Computed values

Within r2SCAN meta-GGA, Sc6CN2 (C2/m) is found to have an average volume per atom of 16.5 A^3/atom.
A neutral Sc vacancy (site 2 of 2) in MgSc3Pd12 (P4/mmm) (32-atom cell, from the pure elements) was studied in PET-OMat-S (machine-learned potential), where its defect formation enthalpy ΔH_f equals 4.68 eV.
MgMoF6 (C2/m) was studied in CHGNet 0.3.0+D3(BJ) (machine-learned potential), where its B_0 equals 21 GPa.
Within GGA-PBEsol, tetragonal CsSrCl3(100) (11.6 Å film) is found to have a surface energy σ of 0.24 J m⁻².
A (10-10)-cut slab of Ca6PdBi2 (about 7 Å thick (on the ordered crystal's own axes), with Mg for the outermost Ca) was studied in TM, where its density of states within about 0.2 eV of the Fermi energy equals 0.561 states/eV per atom.
Within r2SCAN meta-GGA, Zr2PtPdGa2(11-20) (P-6m2) (8.9 Å film) is found to have a surface energy σ of 1.89 J m⁻².
Within GGA-PBEsol, Bi substituting for Sb in Al4As3Sb (I-42m) (1 in 4) is found to have a substitution energy of 0.55 eV.
Within GGA-PBEsol, MgHgTe2(110) (I-42d) (13.7 Å film) is found to have a surface energy σ of 0.26 J m⁻².
Within N12, a (100)-cut slab of Fe2Co3Ni2 (about 8 Å thick (on the ordered crystal's own axes)) is found to have a magnetic moment of 1.62 Bohr magnetons per atom.
Ba3CaMg (Cmcm) was studied in GGA-PBEsol, where its average volume per atom equals 47.1 A^3/atom.
Y2Pt2Pd4B (I4/mmm) was studied in GGA-PBEsol, where its density of states within about 0.4 eV of the Fermi energy equals 0.364 states/eV per atom.
Within GGA-PBEsol, V2Ti2O7(010) (C2/m) (4.3 Å film) is found to have a magnetic moment of 0.36 Bohr magnetons per atom.
Within r2SCAN+rVV10, Cu substituting for Cd in CdHgZn2S4 (Pm) (1 in 4) (remark: doubtful: it includes the strain energy of another functional's geometry) is found to have a substitution energy of 1.29 eV.
As substituting for Ge in HfTi9Ge6 (P312) (1 in 12) was studied in SOGGA, where its density of states within about 0.4 eV of the Fermi energy equals 0.785 states/eV per atom.
beta-BiTaO4 was studied in r2SCAN-L, where its computed largest gap near E_F equals 3.166 eV and its computed HOMO-LUMO gap equals 3.166 eV. Experiment gives BiTaO4 (P-1) a band gap of 2.77 eV (powder, UV-visible diffuse reflectance).
Within HSE06 hybrid DFT, Cu substituting for Ag in La3Ag2Al7 (R-3m) (1 in 8) is found to have a substitution energy of -0.02 eV.